Computed values

Ba2FeNbO6 (BFN) in P4/mmm, (001) plane strained biaxially by +1.5% by revTPSS (remark: not the ground state) => magnetic moment 0.43 μB/atom
KNi2F6 in C2/c by DFT (r2SCAN) => magnetic moment 0.00 μB/atom
PbRuO3 in Pm-3m by DFT (PBE) => magnetic moment 0.37 μB/atom
Fe2CoPt2Ni3 in Pmm2 by PW91 => magnetic moment 1.29 μB/atom
CaMgMn2Bi4 in Pmm2 by LDA (VWN) => magnetic moment 0.00 μB/atom
GdGa3O6 in C2/m by DFT (PBE) => magnetic moment 0.70 μB/atom
LiCoPO4 (lithium cobalt phosphate) in I-4 by revPBE => magnetic moment 0.43 μB/atom [measured: LiCoPO4 (olivine, orthorhombic, Pnma): saturation moment per atom = 0.5143 μB (along b, pulsed-field magnetization)]
NaLiMn2O4 in P2, uniaxial strain ∥ [001]: -2% by DFT (PBEsol) => magnetic moment 0.00 μB/atom